Relaxed structures from a DFT study of Cu on Hf's site in HfO2 (P42/nmc)

They can include metastable forms and reference structures, such as a clean host or a free molecule. Learned potentials proposed many of the starting structures, and made any amorphous part.

A periodic cell (CuHf19O40, charge +5), relaxed in HSE06 with forces of up to 0.23 eV/Å left:
60
Lattice="3.5764 7.1528 -5.2019 3.5764 7.1528 5.2019 7.1528 -3.5764 -5.2019" pbc="T T T"
O 9.731 2.687 -7.95
O 9.892 6.168 -7.895
O 8 4.508 -7.623
Hf 9.78 4.431 -6.57
Hf 6.224 4.377 -6.532
O 5.882 6.251 -5.614
O 13.303 9.96 -5.398
O 6.117 2.654 -5.294
O 10.068 2.824 -5.309
O 9.986 6.105 -5.236
O 7.96 4.463 -5.077
O 8.055 7.919 -5.073
O 8.17 0.997 -5.002
O 11.843 7.914 -4.982
Hf 4.245 6.302 -3.983
Hf 8.073 -0.776 -3.889
Hf 8.059 2.751 -3.86
Hf 8.266 6.187 -3.888
Hf 8.043 9.728 -3.945
Hf 11.576 9.828 -3.925
Hf 4.599 2.854 -3.684
O 6.252 6.43 -3.586
Hf 11.618 6.362 -3.644
O 2.745 2.732 -2.754
O 6.245 9.658 -2.774
O 9.802 2.659 -2.744
O 6.358 2.759 -2.687
O 9.813 9.845 -2.747
O 9.884 6.339 -2.625
O 4.595 0.896 -2.417
O 8.038 0.857 -2.4
O 4.549 4.579 -2.411
O 8.083 4.574 -2.439
O 8.074 7.994 -2.433
O 11.646 8.078 -2.351
O 8.002 11.649 -2.413
O 4.474 7.809 -2.32
Cu 6.266 7.844 -2.084
Hf 2.742 0.957 -1.379
Hf 6.323 4.371 -1.251
Hf 9.878 8.142 -1.325
Hf 6.219 11.819 -1.328
Hf 6.317 0.758 -1.223
Hf 2.781 4.555 -1.236
Hf 9.808 4.673 -1.178
O 6.351 6.375 -0.996
O 2.754 2.699 -0.187
O 6.274 8.708 -0.21
O 6.331 2.525 -0.122
O 9.625 6.533 -0.059
O 4.625 4.465 0.227
O 7.917 4.548 0.235
O 7.684 11.496 0.208
O 0.666 1.059 0.282
O 5.154 8.232 0.444
O 7.439 8.282 0.399
Hf 4.428 6.167 1.432
Hf 8.114 6.234 1.442
O 6.266 6.311 2.297
O 4.419 8.081 2.862

A periodic cell (CuHf19O40, charge +1), relaxed in HSE06 with forces of up to 0.20 eV/Å left:
60
Lattice="3.5764 7.1528 -5.2019 3.5764 7.1528 5.2019 7.1528 -3.5764 -5.2019" pbc="T T T"
O 9.949 5.965 -8.062
O 9.918 2.912 -8.043
O 7.945 4.48 -7.594
Hf 6.194 4.469 -6.511
Hf 9.636 4.505 -6.475
O 6.25 2.678 -5.512
O 6.214 6.261 -5.515
O 13.462 9.808 -5.503
O 9.863 2.704 -5.438
O 9.884 6.303 -5.443
O 8.073 0.987 -5.045
O 4.465 4.425 -5.05
O 8.065 4.514 -4.996
O 11.732 8.05 -5.013
O 8.008 8.064 -5.047
Hf 8.034 -0.758 -4.031
Hf 4.448 6.167 -4.027
Hf 4.45 2.713 -3.938
Hf 8.021 2.726 -3.928
Hf 11.601 6.377 -3.867
Hf 7.972 9.763 -3.882
Hf 11.658 9.861 -3.946
Hf 7.971 6.345 -3.847
O 6.181 10.019 -2.96
O 2.676 2.526 -2.922
O 9.789 2.578 -2.873
O 6.23 2.81 -2.915
O 6.17 6.088 -2.943
O 9.833 6.325 -2.864
O 9.836 9.792 -2.929
O 8.017 8.06 -2.482
O 4.566 0.805 -2.426
O 7.921 0.916 -2.432
O 4.356 4.423 -2.439
O 8.081 4.497 -2.363
O 11.693 8.074 -2.441
O 8.049 11.62 -2.413
Hf 2.706 0.885 -1.394
Hf 6.202 4.502 -1.43
Hf 9.774 8.08 -1.45
Hf 6.178 11.563 -1.415
Hf 6.25 0.926 -1.265
Hf 2.675 4.516 -1.263
Hf 9.811 4.486 -1.259
O 4.681 8.001 -1.02
Cu 6.49 8.011 -0.678
O 2.639 2.693 -0.337
O 6.37 2.7 -0.311
O 6.404 6.236 -0.254
O 9.872 6.324 -0.28
O 6.336 9.787 -0.285
O 4.508 4.442 0.177
O 8.07 8.031 0.189
O 8.175 4.463 0.253
O 4.404 8.028 0.396
O 0.912 0.91 0.451
Hf 8.087 6.194 1.315
Hf 4.428 6.101 1.354
O 6.251 6.295 2.3
O 4.418 8.004 2.901

A periodic cell (CuHf19O40, charge +3, net moment 4 μB), relaxed in HSE06 with forces of up to 0.14 eV/Å left:
60
Lattice="3.5764 7.1528 -5.2019 3.5764 7.1528 5.2019 7.1528 -3.5764 -5.2019" pbc="T T T"
O 9.725 2.652 -8.017
O 8.012 4.51 -7.646
Hf 9.781 4.432 -6.609
Hf 6.298 4.374 -6.518
Hf 9.879 7.888 -6.358
O 6.11 6.172 -5.628
O 6.25 2.71 -5.355
O 10.198 2.829 -5.41
O 13.306 9.973 -5.414
O 9.966 6.107 -5.265
O 8.067 4.416 -5.046
O 8.3 0.98 -4.858
O 8.09 7.937 -4.939
O 11.784 7.989 -4.901
Hf 4.346 6.218 -3.962
Hf 11.569 9.941 -3.972
Hf 8.127 -0.854 -3.921
Hf 8.094 6.156 -3.928
Hf 8.017 9.738 -3.905
Hf 4.629 -0.776 -3.797
Hf 4.525 2.677 -3.79
Hf 8.022 2.706 -3.819
Hf 11.509 6.483 -3.552
O 6.251 6.188 -3.084
O 2.695 2.657 -2.855
O 9.827 2.589 -2.798
O 6.261 2.796 -2.793
O 9.816 9.803 -2.81
O 6.275 10.003 -2.816
O 6.353 -0.939 -2.701
O 9.71 6.343 -2.65
O 8.096 4.447 -2.387
O 4.464 4.524 -2.356
O 4.425 7.905 -2.437
O 7.978 8.086 -2.368
O 8.115 11.754 -2.364
O 4.565 0.883 -2.273
O 7.969 0.957 -2.308
O 11.588 8.007 -2.176
Cu 6.205 7.745 -1.902
Hf 2.644 0.863 -1.368
Hf 6.232 11.768 -1.382
Hf 6.271 4.337 -1.336
Hf 2.723 4.524 -1.224
Hf 9.84 4.6 -1.237
Hf 9.655 8.102 -1.237
O 5.93 6.4 -0.598
O 5.94 9.062 -0.497
O 2.761 2.647 -0.245
O 6.368 2.587 -0.223
O 9.912 6.334 -0.1
O 0.919 0.913 0.195
O 7.853 4.676 0.194
O 7.679 11.462 0.22
O 4.612 4.407 0.257
O 8.134 8.082 0.324
O 5.055 8.557 0.272
Hf 4.463 6.125 1.382
O 6.3 6.492 2.112
O 4.366 8.089 2.751

A periodic cell (CuHf19O40, charge -4, net moment 1 μB), relaxed in HSE06:
60
Lattice="3.5764 7.1528 -5.2019 3.5764 7.1528 5.2019 7.1528 -3.5764 -5.2019" pbc="T T T"
O 9.879 2.5 -8.042
O 8.236 4.415 -7.588
Hf 6.474 4.553 -6.563
Hf 9.945 4.336 -6.424
O 10.232 6.256 -5.824
O 9.623 2.543 -5.496
O 6.45 2.835 -5.497
O 13.386 9.944 -5.457
O 6.135 6.265 -5.361
O 8.204 7.817 -5.099
O 7.942 0.757 -4.986
O 8.131 4.623 -4.988
O 11.734 8.082 -4.914
O 4.256 4.522 -4.65
Hf 11.55 6.18 -4.112
Hf 4.42 6.51 -4.001
Hf 8.076 9.596 -4
Hf 8.035 2.69 -3.923
Hf 11.612 9.841 -3.894
Hf 8.292 -0.878 -3.722
Hf 4.284 2.745 -3.717
Hf 7.78 6.257 -3.72
O 6.286 -0.597 -3.145
O 9.786 5.975 -3.146
O 6.242 2.55 -2.957
O 9.83 2.827 -2.956
O 2.435 2.708 -2.764
O 5.997 5.91 -2.802
O 9.77 10.035 -2.841
O 6.5 10.2 -2.802
O 8.148 8.002 -2.524
O 4.35 8.106 -2.523
O 11.411 8.118 -2.385
O 8.158 0.973 -2.335
O 4.354 1.054 -2.322
O 7.917 4.405 -2.338
O 4.363 4.065 -1.973
O 8.134 12.044 -1.973
Hf 6.242 0.908 -1.492
Hf 9.829 4.47 -1.49
Hf 2.445 4.402 -1.363
Cu 6.229 8.055 -1.308
Hf 2.671 0.902 -1.193
Hf 9.702 8.194 -1.22
Hf 6.163 4.546 -1.12
Hf 6.335 11.56 -1.118
O 9.417 6.275 -0.622
O 6.266 2.586 -0.254
O 2.785 2.692 -0.159
O 6.259 6.319 -0.122
O 6.24 9.787 -0.121
O 0.716 1.137 0.104
O 7.918 4.447 0.286
O 4.217 7.873 0.34
O 8.279 8.235 0.34
O 4.667 4.433 0.552
Hf 8.1 6.35 1.087
Hf 4.635 6.211 1.486
O 6.484 6.247 2.438
O 4.564 7.902 2.879

A periodic cell (CuHf19O40, charge +7, net moment 2 μB), relaxed in DD-RSH-CAM with forces of up to 0.19 eV/Å left:
60
Lattice="3.5764 7.1528 -5.2019 3.5764 7.1528 5.2019 7.1528 -3.5764 -5.2019" pbc="T T T"
O 9.712 2.67 -7.861
O 9.933 6.141 -7.811
O 8.017 4.468 -7.625
Hf 6.227 4.335 -6.527
Hf 9.793 4.406 -6.531
Hf 9.936 7.882 -6.412
O 5.969 6.269 -5.552
O 6.068 2.648 -5.285
O 13.239 9.971 -5.311
O 10.102 2.823 -5.217
O 9.999 6.08 -5.168
O 7.992 4.432 -5.1
O 8.054 7.91 -5.136
O 8.153 1.038 -5.041
O 11.812 7.888 -5.007
O 6.198 6.22 -4.151
Hf 8.042 9.731 -3.986
Hf 8.039 -0.731 -3.941
Hf 8.304 6.181 -3.907
Hf 4.14 6.32 -3.938
Hf 11.553 9.844 -3.887
Hf 8.074 2.756 -3.833
Hf 4.583 -0.968 -3.658
Hf 4.636 2.9 -3.672
Hf 11.605 6.377 -3.597
O 2.772 2.68 -2.808
O 6.219 9.687 -2.838
O 6.381 2.777 -2.652
O 9.79 9.85 -2.717
O 9.773 2.741 -2.627
O 9.874 6.344 -2.57
O 4.647 0.911 -2.484
O 8.039 7.994 -2.533
O 8.046 0.881 -2.439
O 4.566 4.576 -2.385
O 8.038 4.648 -2.432
O 11.646 8.065 -2.374
O 7.975 11.667 -2.367
O 4.508 7.737 -2.316
Cu 6.264 7.985 -2.246
Hf 2.821 1.003 -1.443
O 6.327 6.439 -1.34
Hf 9.885 8.137 -1.331
Hf 6.189 11.848 -1.279
Hf 6.327 4.288 -1.221
Hf 2.8 4.606 -1.18
Hf 9.809 4.663 -1.167
O 2.773 2.733 -0.217
O 6.331 2.505 -0.088
O 9.622 6.566 0.003
O 6.277 8.688 -0.036
O 4.683 4.512 0.248
O 7.864 4.593 0.229
O 7.66 11.533 0.235
O 0.618 1.056 0.31
O 7.394 8.174 0.35
O 5.189 8.138 0.417
Hf 4.416 6.157 1.572
O 6.29 6.318 2.397
O 4.439 8.095 2.86

A periodic cell (CuHf19O40, charge +6, net moment 1 μB), relaxed in DD-RSH-CAM with forces of up to 0.13 eV/Å left:
60
Lattice="3.5764 7.1528 -5.2019 3.5764 7.1528 5.2019 7.1528 -3.5764 -5.2019" pbc="T T T"
O 9.717 2.687 -7.899
O 9.913 6.15 -7.864
O 8.022 4.486 -7.63
Hf 6.247 4.337 -6.558
Hf 9.803 4.412 -6.545
O 5.984 6.249 -5.538
O 6.102 2.651 -5.321
O 10.064 2.794 -5.268
O 13.258 9.973 -5.342
O 9.981 6.102 -5.221
O 8.007 4.437 -5.095
O 8.044 7.92 -5.088
O 8.14 1.002 -5.015
O 11.825 7.905 -4.993
O 6.21 6.2 -4.133
Hf 8.048 9.746 -3.984
Hf 8.047 -0.765 -3.914
Hf 8.07 2.742 -3.87
Hf 8.312 6.184 -3.905
Hf 4.156 6.304 -3.947
Hf 11.559 9.836 -3.911
Hf 4.601 2.837 -3.722
Hf 11.653 6.323 -3.659
O 2.765 2.7 -2.755
O 6.244 9.711 -2.808
O 9.777 2.725 -2.68
O 6.363 2.772 -2.707
O 9.802 9.847 -2.748
O 9.913 6.328 -2.629
O 8.056 7.981 -2.495
O 4.641 0.894 -2.418
O 8.045 0.869 -2.414
O 4.546 4.58 -2.386
O 8.039 4.652 -2.42
O 11.655 8.067 -2.365
O 8 11.687 -2.368
O 4.509 7.784 -2.334
Cu 6.276 8.025 -2.141
Hf 2.809 0.999 -1.412
Hf 6.309 4.279 -1.251
O 6.317 6.426 -1.321
Hf 9.884 8.119 -1.343
Hf 6.209 11.841 -1.305
Hf 6.35 0.726 -1.222
Hf 2.771 4.571 -1.221
Hf 9.817 4.666 -1.181
O 2.783 2.731 -0.192
O 6.33 2.504 -0.124
O 6.225 8.725 -0.099
O 9.624 6.528 -0.049
O 7.85 4.582 0.232
O 7.656 11.521 0.234
O 0.646 1.041 0.31
O 4.706 4.516 0.257
O 7.417 8.235 0.428
O 5.088 8.135 0.46
Hf 4.423 6.194 1.52
Hf 8.132 6.228 1.494
O 6.286 6.319 2.392
O 4.443 8.078 2.916

A periodic cell (CuHf19O40, charge +5), relaxed in DD-RSH-CAM with forces of up to 0.12 eV/Å left:
60
Lattice="3.5764 7.1528 -5.2019 3.5764 7.1528 5.2019 7.1528 -3.5764 -5.2019" pbc="T T T"
O 9.685 2.693 -7.89
O 9.9 6.177 -7.836
O 8.03 4.51 -7.632
Hf 6.27 4.335 -6.55
Hf 9.816 4.421 -6.548
Hf 9.897 7.906 -6.366
O 5.962 6.249 -5.565
O 13.274 9.96 -5.35
O 6.087 2.642 -5.312
O 10.065 2.815 -5.273
O 9.964 6.095 -5.17
O 7.97 4.446 -5.09
O 8.027 7.901 -5.077
O 8.166 0.992 -4.977
O 11.818 7.9 -4.971
O 6.184 6.194 -4.159
Hf 8.064 9.759 -3.965
Hf 8.04 -0.764 -3.859
Hf 4.136 6.299 -3.922
Hf 11.548 9.851 -3.942
Hf 8.058 2.758 -3.822
Hf 8.276 6.169 -3.845
Hf 4.554 -0.903 -3.704
Hf 4.588 2.842 -3.704
Hf 11.62 6.32 -3.631
O 2.741 2.679 -2.753
O 6.231 9.74 -2.764
O 9.811 2.616 -2.705
O 6.334 2.844 -2.705
O 9.842 9.856 -2.735
O 9.882 6.336 -2.58
O 8.154 4.518 -2.471
O 8.072 8.062 -2.519
O 4.635 0.916 -2.398
O 8.001 0.896 -2.377
O 4.479 4.581 -2.404
O 8.027 11.641 -2.379
O 4.491 7.831 -2.347
O 11.643 8.045 -2.332
Cu 6.284 7.987 -2.165
O 6.456 6.357 -1.56
Hf 2.801 1.006 -1.398
Hf 6.309 4.452 -1.286
Hf 9.861 8.126 -1.333
Hf 6.218 11.795 -1.32
Hf 2.743 4.582 -1.202
Hf 9.822 4.679 -1.14
O 2.816 2.73 -0.183
O 6.312 2.517 -0.096
O 6.241 8.663 -0.11
O 9.642 6.535 -0.017
O 4.714 4.543 0.249
O 7.887 4.59 0.232
O 7.649 11.515 0.232
O 0.66 1.052 0.322
O 5.105 8.136 0.497
O 7.428 8.216 0.459
Hf 4.43 6.181 1.506
O 6.284 6.316 2.386
O 4.421 8.078 2.926

A periodic cell (CuHf19O40, charge +4, net moment 1 μB), relaxed in DD-RSH-CAM with forces of up to 0.13 eV/Å left:
60
Lattice="3.5764 7.1528 -5.2019 3.5764 7.1528 5.2019 7.1528 -3.5764 -5.2019" pbc="T T T"
O 9.713 2.648 -7.986
O 8.043 4.562 -7.604
Hf 9.844 4.408 -6.611
Hf 6.286 4.37 -6.547
Hf 9.908 7.839 -6.41
O 5.87 6.277 -5.622
O 6.071 2.652 -5.382
O 10.124 2.797 -5.383
O 13.272 9.973 -5.444
O 9.977 6.078 -5.255
O 8.056 7.903 -5.07
O 8.188 1.012 -5
O 7.949 4.439 -5.038
O 11.837 7.893 -5.001
Hf 4.256 6.348 -3.97
Hf 11.608 9.782 -3.977
Hf 8.129 -0.734 -3.871
Hf 8.225 6.165 -3.892
Hf 7.995 9.698 -3.907
Hf 8.091 2.731 -3.846
Hf 4.585 2.878 -3.75
Hf 11.607 6.338 -3.637
O 6.247 6.34 -3.513
O 2.76 2.743 -2.76
O 9.872 2.653 -2.837
O 6.341 2.823 -2.803
O 9.844 9.88 -2.812
O 6.273 9.993 -2.785
O 6.356 -0.942 -2.697
O 9.854 6.316 -2.66
O 8.099 8.04 -2.461
O 4.637 0.91 -2.414
O 8 0.971 -2.396
O 4.546 4.569 -2.357
O 8.073 4.575 -2.364
O 11.624 8.05 -2.364
O 8.112 11.734 -2.387
O 4.447 7.817 -2.329
Cu 6.276 7.797 -2.07
Hf 2.787 0.96 -1.434
Hf 9.834 8.146 -1.389
Hf 6.272 11.819 -1.421
Hf 6.313 4.245 -1.256
Hf 2.762 4.513 -1.239
Hf 9.834 4.702 -1.16
O 6.151 6.177 -0.482
O 6.366 2.496 -0.195
O 2.686 2.63 -0.188
O 6.255 8.655 -0.203
O 9.582 6.561 -0.095
O 4.522 4.342 0.242
O 7.651 11.537 0.216
O 7.873 4.566 0.258
O 0.573 1.083 0.368
O 7.427 8.278 0.438
O 5.126 8.229 0.495
Hf 4.532 6.112 1.313
Hf 8.144 6.261 1.463
O 6.302 6.381 2.321
O 4.444 8.164 2.942

A periodic cell (CuHf19O40, charge +3, net moment 2 μB), relaxed in DD-RSH-CAM with forces of up to 0.12 eV/Å left:
60
Lattice="3.5764 7.1528 -5.2019 3.5764 7.1528 5.2019 7.1528 -3.5764 -5.2019" pbc="T T T"
O 9.725 2.622 -8.056
O 10.012 6.109 -7.923
O 8.006 4.511 -7.612
Hf 6.26 4.431 -6.561
Hf 9.678 4.511 -6.509
O 6.021 6.187 -5.591
O 10.251 2.866 -5.471
O 13.342 9.939 -5.46
O 6.236 2.772 -5.382
O 9.925 6.184 -5.267
O 8.258 1.104 -4.963
O 8.081 4.471 -5.009
O 7.979 7.97 -4.975
O 11.763 7.988 -4.947
Hf 8.144 -0.701 -4.029
Hf 4.369 6.146 -3.977
Hf 11.586 9.903 -3.966
Hf 8.083 6.232 -3.875
Hf 8.008 9.742 -3.885
Hf 4.66 -0.804 -3.797
Hf 4.518 2.669 -3.832
Hf 7.996 2.76 -3.8
Hf 11.522 6.461 -3.57
O 6.271 6.128 -3.002
O 9.83 2.58 -2.863
O 2.713 2.654 -2.875
O 6.241 10.031 -2.863
O 6.235 2.771 -2.789
O 9.822 9.847 -2.833
O 9.728 6.302 -2.662
O 7.952 0.969 -2.381
O 4.469 4.514 -2.386
O 8.051 8.101 -2.424
O 8.092 11.722 -2.398
O 4.575 0.812 -2.286
O 8.098 4.419 -2.343
O 11.578 8.029 -2.258
O 4.422 7.679 -2.192
Cu 6.297 7.759 -1.89
Hf 6.225 11.766 -1.423
Hf 2.682 0.863 -1.346
Hf 6.265 4.368 -1.339
Hf 2.733 4.562 -1.277
Hf 9.692 8.146 -1.252
Hf 6.322 0.792 -1.185
Hf 9.841 4.596 -1.207
O 5.983 9.098 -0.482
O 6.001 6.259 -0.357
O 2.609 2.666 -0.299
O 6.338 2.6 -0.225
O 9.941 6.364 -0.138
O 4.467 4.348 0.227
O 7.924 4.635 0.223
O 7.673 11.447 0.186
O 8.199 8.074 0.333
O 5.078 8.572 0.255
O 0.868 0.917 0.446
Hf 4.492 6.083 1.33
O 6.317 6.388 2.167
O 4.402 8.097 2.842

A periodic cell (CuHf19O40, charge +2, net moment 1 μB), relaxed in DD-RSH-CAM with forces of up to 0.15 eV/Å left:
60
Lattice="3.5764 7.1528 -5.2019 3.5764 7.1528 5.2019 7.1528 -3.5764 -5.2019" pbc="T T T"
O 9.997 5.909 -8.073
O 9.93 2.88 -7.99
O 7.944 4.513 -7.586
Hf 6.174 4.4 -6.552
Hf 9.644 4.516 -6.464
O 6.223 6.233 -5.649
O 6.397 2.691 -5.501
O 9.856 6.296 -5.442
O 13.501 9.744 -5.44
O 9.781 2.715 -5.338
O 4.545 4.363 -5.062
O 8.045 0.92 -5.029
O 8.064 4.514 -4.978
O 7.986 8.062 -4.972
O 11.592 8.134 -4.995
Hf 4.451 6.127 -4.061
Hf 8.089 -0.822 -3.986
Hf 8.04 9.884 -3.994
Hf 4.381 2.67 -3.927
Hf 7.973 2.711 -3.935
Hf 7.955 6.267 -3.933
Hf 11.605 6.414 -3.912
Hf 11.669 9.877 -3.849
O 6.164 6.07 -2.992
O 2.639 2.448 -2.903
O 6.196 2.763 -2.885
O 9.754 6.533 -2.894
O 9.825 9.814 -2.89
O 6.255 9.951 -2.931
O 9.687 2.62 -2.764
O 4.313 4.399 -2.484
O 4.546 0.733 -2.364
O 7.919 0.856 -2.415
O 8.051 4.516 -2.361
O 8.047 8.079 -2.437
O 11.738 8.07 -2.415
O 8.011 11.673 -2.438
Hf 6.133 4.42 -1.51
Hf 2.679 0.928 -1.365
Hf 6.155 11.537 -1.384
Hf 9.912 8.039 -1.29
Hf 6.237 0.933 -1.232
Hf 9.746 4.383 -1.231
Hf 2.699 4.59 -1.242
O 4.595 7.946 -1.058
Cu 6.507 8.116 -0.792
O 6.661 6.218 -0.435
O 6.19 2.732 -0.293
O 2.735 2.755 -0.325
O 9.909 6.24 -0.28
O 6.209 9.899 -0.179
O 4.551 4.617 0.12
O 8.206 8.08 0.218
O 8.23 4.405 0.291
O 1.024 0.88 0.436
O 4.423 8.038 0.365
Hf 8.181 6.216 1.296
Hf 4.29 6.211 1.445
O 6.241 6.336 1.978
O 4.355 7.969 2.897

A periodic cell (CuHf19O40, charge +1, net moment 2 μB), relaxed in DD-RSH-CAM with forces of up to 0.27 eV/Å left:
60
Lattice="3.5764 7.1528 -5.2019 3.5764 7.1528 5.2019 7.1528 -3.5764 -5.2019" pbc="T T T"
O 9.907 2.89 -8.038
O 7.91 4.434 -7.591
Hf 6.174 4.498 -6.492
Hf 9.64 4.509 -6.504
O 6.304 2.706 -5.522
O 6.246 6.282 -5.515
O 9.91 6.281 -5.482
O 13.494 9.763 -5.496
O 9.853 2.732 -5.42
O 8.042 0.984 -5.045
O 4.537 4.431 -5.014
O 8.073 4.532 -4.981
O 11.691 8.058 -5.014
O 8.037 8.079 -4.928
Hf 8.003 -0.776 -4.05
Hf 4.439 6.161 -4.013
Hf 4.439 2.706 -3.935
Hf 7.992 2.73 -3.933
Hf 7.948 6.309 -3.862
Hf 11.582 6.365 -3.892
Hf 7.952 9.838 -3.893
Hf 11.619 9.843 -3.911
O 6.16 10.033 -2.989
O 6.347 -1.218 -2.912
O 2.667 2.508 -2.947
O 9.769 2.601 -2.865
O 6.223 2.784 -2.901
O 6.161 6.081 -2.946
O 9.794 6.463 -2.927
O 9.785 9.691 -2.931
O 7.902 0.9 -2.425
O 4.354 4.425 -2.415
O 8.081 4.511 -2.358
O 11.715 8.07 -2.435
O 8.037 11.623 -2.409
O 4.537 0.775 -2.335
O 7.873 8.057 -2.262
Hf 2.667 0.906 -1.39
Hf 6.201 4.524 -1.418
Hf 9.812 8.071 -1.391
Hf 6.152 11.534 -1.417
Hf 2.679 4.547 -1.262
Hf 6.245 0.952 -1.235
Hf 9.797 4.416 -1.244
O 4.665 7.995 -1.135
Cu 6.628 8.013 -0.848
O 2.649 2.707 -0.356
O 6.35 2.739 -0.293
O 6.474 6.209 -0.27
O 9.937 6.273 -0.348
O 6.397 9.818 -0.317
O 4.475 4.476 0.196
O 8.23 4.434 0.281
O 4.566 8.029 0.302
O 8.171 8.023 0.284
O 0.944 0.891 0.414
Hf 8.04 6.184 1.315
Hf 4.399 6.154 1.357
O 6.221 6.291 2.304
O 4.383 8.033 2.844

A periodic cell (CuHf19O40, net moment 3 μB), relaxed in DD-RSH-CAM with forces of up to 0.14 eV/Å left:
60
Lattice="3.5764 7.1528 -5.2019 3.5764 7.1528 5.2019 7.1528 -3.5764 -5.2019" pbc="T T T"
O 9.791 2.527 -8.211
O 8.019 4.279 -7.47
Hf 6.257 4.44 -6.512
Hf 9.835 4.519 -6.422
O 9.659 2.629 -5.601
O 13.579 9.892 -5.575
O 6.101 6.164 -5.462
O 6.338 2.738 -5.402
O 9.79 6.369 -5.414
O 11.621 8.133 -4.962
O 7.947 0.811 -4.912
O 8.102 4.517 -4.879
O 7.891 8.025 -4.836
Hf 8.124 2.646 -4.013
Hf 4.352 6.249 -4.028
Hf 11.642 6.302 -3.959
Hf 7.965 9.94 -4.029
Hf 7.974 -0.909 -3.814
Hf 4.683 2.7 -3.777
Hf 8.212 6.274 -3.812
Hf 11.466 9.807 -3.777
O 2.734 2.853 -3.13
O 6.264 9.9 -2.952
O 9.875 2.661 -2.93
O 6.259 6.132 -2.917
O 6.185 -0.934 -2.795
O 6.434 2.71 -2.776
O 9.952 6.25 -2.805
O 9.663 9.702 -2.798
O 4.6 4.507 -2.419
O 8.106 11.681 -2.429
O 8.06 0.827 -2.332
O 8.12 4.582 -2.25
O 4.407 7.953 -2.347
O 11.572 8.064 -2.322
O 4.504 1.073 -2.243
O 7.983 7.715 -2.219
Cu 6.206 7.931 -1.603
Hf 2.715 4.497 -1.475
Hf 9.952 4.508 -1.37
Hf 6.329 11.693 -1.405
Hf 6.329 0.971 -1.289
Hf 2.743 0.829 -1.202
Hf 6.339 4.546 -1.189
Hf 9.765 8.026 -1.221
O 6.006 9.76 -0.467
O 2.816 2.741 -0.433
O 6.166 2.696 -0.201
O 9.779 6.176 -0.218
O 6.281 6.377 -0.232
O 4.505 4.586 0.197
O 7.868 11.473 0.171
O 0.984 0.956 0.267
O 7.917 4.433 0.347
O 4.142 8.05 0.366
O 8.291 8.119 0.387
Hf 8.054 6.298 1.207
Hf 4.614 6.333 1.301
O 6.376 6.297 2.384
O 4.595 8.067 2.853

A periodic cell (CuHf19O40, charge -1, net moment 2 μB), relaxed in DD-RSH-CAM:
60
Lattice="3.5764 7.1528 -5.2019 3.5764 7.1528 5.2019 7.1528 -3.5764 -5.2019" pbc="T T T"
O 9.895 2.755 -8.069
O 8.052 4.414 -7.495
Hf 10.007 4.48 -6.582
Hf 6.313 4.472 -6.433
O 6.245 2.647 -5.486
O 9.83 2.733 -5.478
O 9.912 6.228 -5.507
O 6.228 6.311 -5.509
O 13.435 9.82 -5.469
O 8.099 0.897 -4.901
O 4.482 4.469 -4.932
O 7.971 4.487 -4.889
O 8.081 8.021 -4.917
O 11.594 8.08 -4.898
Hf 8.122 -0.87 -3.868
Hf 4.455 2.712 -3.899
Hf 8.052 2.693 -3.895
Hf 4.489 6.286 -3.946
Hf 7.974 6.255 -3.855
Hf 11.598 6.276 -3.947
Hf 8.037 9.827 -3.942
Hf 11.631 9.837 -3.841
O 6.208 5.906 -2.993
O 6.31 10.18 -2.999
O 6.304 -1.029 -2.909
O 2.644 2.56 -2.936
O 9.842 2.626 -2.893
O 6.259 2.724 -2.894
O 9.798 6.373 -2.906
O 9.788 9.734 -2.879
O 4.538 0.883 -2.333
O 7.999 0.911 -2.296
O 4.368 4.336 -2.305
O 8.099 4.44 -2.291
O 7.808 8.016 -2.281
O 4.72 8.06 -2.282
O 11.632 8.075 -2.304
O 8.157 11.726 -2.313
Hf 2.693 0.903 -1.405
Hf 6.217 4.483 -1.376
Hf 9.682 8.047 -1.378
Hf 6.306 11.612 -1.377
Hf 6.272 0.92 -1.238
Hf 2.637 4.497 -1.233
Hf 9.832 4.454 -1.237
Cu 6.264 8.045 -0.968
O 2.697 2.648 -0.317
O 6.233 2.704 -0.269
O 6.283 6.229 -0.333
O 9.758 6.297 -0.304
O 6.233 9.865 -0.345
O 0.844 0.934 0.289
O 8.078 4.442 0.312
O 4.45 4.485 0.269
O 4.536 8.034 0.271
O 7.976 8.062 0.269
Hf 4.501 6.241 1.314
Hf 8.082 6.252 1.256
O 6.309 6.343 2.286
O 4.416 8.03 2.875

A periodic cell (CuHf19O40, charge -2, net moment 1 μB), relaxed in DD-RSH-CAM:
60
Lattice="3.5764 7.1528 -5.2019 3.5764 7.1528 5.2019 7.1528 -3.5764 -5.2019" pbc="T T T"
O 9.87 2.696 -8.127
O 8.123 4.54 -7.538
Hf 6.326 4.427 -6.535
Hf 9.891 4.473 -6.443
O 9.631 2.639 -5.577
O 6.334 2.665 -5.567
O 9.81 6.322 -5.496
O 13.489 9.758 -5.527
O 6.221 6.17 -5.41
O 7.984 0.821 -4.908
O 4.435 4.36 -4.911
O 8.04 4.496 -4.896
O 7.926 8.016 -4.881
O 11.668 8.012 -4.939
Hf 8.061 2.63 -3.968
Hf 11.611 6.182 -3.964
Hf 8.041 -0.975 -3.882
Hf 4.444 2.57 -3.9
Hf 4.496 6.143 -3.918
Hf 8.053 9.816 -3.92
Hf 11.658 9.766 -3.886
Hf 8.039 6.246 -3.835
O 9.839 2.834 -2.97
O 2.636 2.863 -2.961
O 6.278 10.076 -2.977
O 9.85 10.092 -2.991
O 6.238 -0.716 -2.904
O 6.265 2.705 -2.947
O 9.854 6.265 -2.871
O 6.245 6.316 -2.818
O 8.084 1.023 -2.295
O 4.483 4.532 -2.297
O 8.016 4.558 -2.287
O 4.436 8.226 -2.297
O 8.128 8.162 -2.33
O 11.552 8.181 -2.319
O 8.067 11.773 -2.27
O 4.412 1.093 -2.248
Cu 6.269 8.044 -1.586
Hf 6.271 0.922 -1.395
Hf 9.834 4.348 -1.362
Hf 2.646 4.437 -1.342
Hf 6.238 4.53 -1.251
Hf 6.284 11.445 -1.268
Hf 2.682 0.807 -1.193
Hf 9.808 7.929 -1.217
O 2.637 2.665 -0.335
O 6.182 2.671 -0.314
O 9.894 6.109 -0.28
O 6.245 9.643 -0.32
O 6.285 6.186 -0.099
O 0.978 0.819 0.322
O 8.111 4.373 0.252
O 4.375 4.491 0.285
O 4.194 7.971 0.369
O 8.317 7.967 0.382
Hf 8.045 6.152 1.251
Hf 4.571 6.232 1.362
O 6.341 6.312 2.423
O 4.533 8.071 2.906
